First-principles data

Ga₆PAs₅ (space group P3m1)
functional: LDA
length of lattice vector a: 3.942 Å
c-axis length: 19.29 Å
crystal density: 5.271 g/cm^3
⟨dNN⟩: 2.403 Å

HfZrS₂Se₂, nanosheet
functional: PBE
remark: doubtful
valence band maximum below the vacuum level: 5.85 eV

Ba₂ZrSnO₆ (space group Fm3̄m)
functional: AM05
remark: doubtful: it includes the strain energy of another functional's geometry
formation enthalpy: -2.73 eV atom⁻¹

PbSnS2 (space group R-3m)
functional: WC
mean atomic volume: 24.6 Å3/atom

beta-silicon nitride, (101̄0) plane strained biaxially by -2.4%, remaining dimensions unchanged
functional: PBEsol
lowest zone-center optical phonon frequency (negative if imaginary): 163.1 cm⁻¹
average electronic part of the relative permittivity: 4.260
experiment: unstrained Si3N4 (P63/m): electronic permittivity = 4

InScO₃ (space group R3̄c)
functional: MACE-MPA-0+D3(BJ) (machine-learned potential)
mean atomic volume: 12.5 Å3/atom

AlB3N4 (space group Imm2), at 1.5 GPa
functional: r²SCAN+D4
mean atomic volume: 9.5 Å3/atom

CrAsO₄ (chromium(III) arsenate) (space group I4̄)
functional: PBE
formation enthalpy: -1.31 eV atom⁻¹
experiment: CrAsO4 (phase not stated): formation enthalpy = -1062.1 kJ/mol (298.15 K)

LuNbO₄ (lutetium niobate) (space group P2₁)
functional: PBE
formation enthalpy: -3.07 eV atom⁻¹

face-centered cubic gold
functional: AM05
mean density of states in a window of roughly ±0.2 eV centred on EF: 0.283 states/eV per atom
avg. Fermi velocity vF: 13.40 10⁵ m/s
GH: 25.01 GPa
aggregate Young's modulus Y (VRH): 71.58 GPa
elastic stiffness c11: 191.5 GPa
elastic stiffness c12: 163.8 GPa
experiment: shear modulus = 27.6 GPa, Young's modulus = 80 GPa (fcc, 293 K), C11 = 186 GPa (single crystal, 298 K, adiabatic), C12 = 162.98 GPa (single crystal, 296.5 K)

Pb₂ZrTiO₆ (PZT 50/50) (space group I4mm), (100) plane strained biaxially by +2%, remaining dimensions unchanged
functional: mBJ
computed direct gap Eg,dir: 3.346 eV

ZrSi5N8 (space group I-4)
functional: GFN1-xTB (tight binding)
remark: doubtful: the cell is unstable against strain in DFT
elastic stiffness c44: 74.91 GPa